Calculated properties

HfMo4Ta5 (1 0 1) surface in P4/mmm, no. 123, 12.6 Å slab | PBEsol | mean density of states in a window of roughly ±0.2 eV centred on EF: 0.986 states/eV per atom
RuTi3 in P4/mmm, no. 123 | HSE06 | mean density of states in a window of roughly ±0.2 eV centred on EF: 0.832 states/eV per atom | Fermi-surface average of vF: 3.586 10⁵ m/s
2H-S2Ta, two-dimensional crystal, 3-layer | r2SCAN+D3(BJ) (remark: doubtful: the average over energy may be far from the value at the Fermi level itself, and can even change the other way) | mean density of states in a window of roughly ±0.2 eV centred on EF: 0.758 states/eV per atom
La5ScZn4, (110)-oriented slab, around 8 Å in thickness | PBEsol | mean density of states in a window of roughly ±0.2 eV centred on EF: 1.157 states/eV per atom
OPdSc3 in Cmcm, no. 63 | optPBE-vdW | mean density of states in a window of roughly ±0.2 eV centred on EF: 0.858 states/eV per atom
BHf2N (1 0 0) surface in Cmcm, no. 63, 8.3 Å slab | HSE06 (remark: doubtful) | mean density of states in a window of roughly ±0.2 eV centred on EF: 0.347 states/eV per atom
Ti2NbMoC4 in R-3m, (11-20) surface, 6.1 Å film | LDA | mean density of states in a window of roughly ±0.2 eV centred on EF: 0.543 states/eV per atom
Al2Cu5Si in I4/mmm, no. 139 | r2SCAN+D4 | mean density of states in a window of roughly ±0.2 eV centred on EF: 0.269 states/eV per atom
ScVO3 in R-3, (11-20) surface, 10.3 Å film | PBEsol | mean density of states in a window of roughly ±0.2 eV centred on EF: 0.491 states/eV per atom | spin polarisation near the Fermi level: 99.54 % | largest atomic spin magnetic moment: 1.683 μB
ScHfGe4 in Amm2, (010) surface, 7.6 Å film | HSE06 | mean density of states in a window of roughly ±0.2 eV centred on EF: 0.517 states/eV per atom
CsCuF3 in I4/mcm, no. 140 | rev-vdW-DF2 | mean density of states in a window of roughly ±0.2 eV centred on EF: 0.193 states/eV per atom
Heusler AlCo2Ti | WC | mean density of states in a window of roughly ±0.2 eV centred on EF: 0.460 states/eV per atom | Fermi-surface average of vF: 3.121 10⁵ m/s | spin polarisation near the Fermi level: 67.89 % | largest atomic spin magnetic moment: 0.582 μB [lab value: ordered moment 0.35 μB (for Co)]
BRh6Ti2 (1 1 1) surface in Fm-3m, no. 225, 4.5 Å slab | r2SCAN | mean density of states in a window of roughly ±0.2 eV centred on EF: 1.262 states/eV per atom
Ag6Au2Sb, (010)-oriented slab, roughly 13 angstroms thick, using the ordered phase's crystallographic axes | mBEEF | mean density of states in a window of roughly ±0.2 eV centred on EF: 0.311 states/eV per atom
Ti3Ru2Pt in P4/mmm, (101) surface, 8.8 Å film | HISS | mean density of states in a window of roughly ±0.2 eV centred on EF: 0.406 states/eV per atom
CoTi2 (1 0 0) surface in I4/mcm, no. 140, 5.8 Å slab | HSE06 | mean density of states in a window of roughly ±0.2 eV centred on EF: 0.895 states/eV per atom
Fe6Ge2P (10-10) surface in P-62m, no. 189, 10.9 Å slab | PBEsol | mean density of states in a window of roughly ±0.2 eV centred on EF: 0.782 states/eV per atom | spin polarisation near the Fermi level: -55.56 % | largest atomic spin magnetic moment: 2.478 μB
As2GaNi7 (1 0 0) surface in I4/mmm, no. 139, 3.6 Å slab | LDA (remark: doubtful: the cells may differ in a second way, such as a distortion that only some of them made, so their differences needn't come from the stated change) | mean density of states in a window of roughly ±0.2 eV centred on EF: 1.018 states/eV per atom
Al6Rh5Ru (0 0 1) surface in Immm, no. 71, 12.6 Å slab | PBEsol | mean density of states in a window of roughly ±0.2 eV centred on EF: 0.353 states/eV per atom
AlInScY (1 1 0) surface in F-43m, no. 216, 5.0 Å slab | HSE06 | mean density of states in a window of roughly ±0.2 eV centred on EF: 0.709 states/eV per atom
Al2CuNi (11-20) surface in R3m, no. 160, 5.5 Å slab | r2SCAN (remark: doubtful) | mean density of states in a window of roughly ±0.2 eV centred on EF: 0.606 states/eV per atom
AuPt2Sr6 in P-31m, no. 162 | r2SCAN | mean density of states in a window of roughly ±0.2 eV centred on EF: 0.481 states/eV per atom
AgHfZn (1 1 0) surface in I4mm, no. 107, 10.8 Å slab | PBEsol | mean density of states in a window of roughly ±0.2 eV centred on EF: 0.698 states/eV per atom
As2IrLa (11-20) surface in R-3m, no. 166, 4.1 Å slab | r2SCAN | mean density of states in a window of roughly ±0.2 eV centred on EF: 0.755 states/eV per atom
As2Rh2Sr (0 0 1) surface in P21/c, no. 14, 16.7 Å slab | r2SCAN | mean density of states in a window of roughly ±0.2 eV centred on EF: 0.360 states/eV per atom
MnNiS4 in C2/m | HSE06 | mean density of states in a window of roughly ±0.2 eV centred on EF: 0.130 states/eV per atom | spin polarisation near the Fermi level: 95.59 % | largest atomic spin magnetic moment: 3.342 μB
LaPRh (1 1 0) surface in I41md, no. 109, 5.8 Å slab | optB88-vdW | mean density of states in a window of roughly ±0.2 eV centred on EF: 0.619 states/eV per atom
Ti2Ni3Cu in P-3m1 | HSE06 | mean density of states in a window of roughly ±0.2 eV centred on EF: 0.630 states/eV per atom
Mn3Sb, (111)-oriented slab, approximately 9 Å thick, with Rh on the outermost Mn sites | PBEsol+SOC | mean density of states in a window of roughly ±0.2 eV centred on EF: 0.896 states/eV per atom | largest atomic spin magnetic moment: 2.299 μB | maximum absolute site-resolved orbital moment m_orb: 0.024 μB
Au4InPd, (100)-oriented slab, roughly 9 angstroms thick, using the ordered phase's crystallographic axes | PBEsol (remark: doubtful) | mean density of states in a window of roughly ±0.2 eV centred on EF: 0.497 states/eV per atom
O2Rb, (100)-oriented slab, approximately 10 Å thick, with K on the outermost Rb sites | PBEsol | mean density of states in a window of roughly ±0.2 eV centred on EF: 1.989 states/eV per atom
InPt2Sc (1 1 0) surface in P4/mmm, no. 123, 12.1 Å slab | PBEsol (remark: doubtful) | mean density of states in a window of roughly ±0.2 eV centred on EF: 0.454 states/eV per atom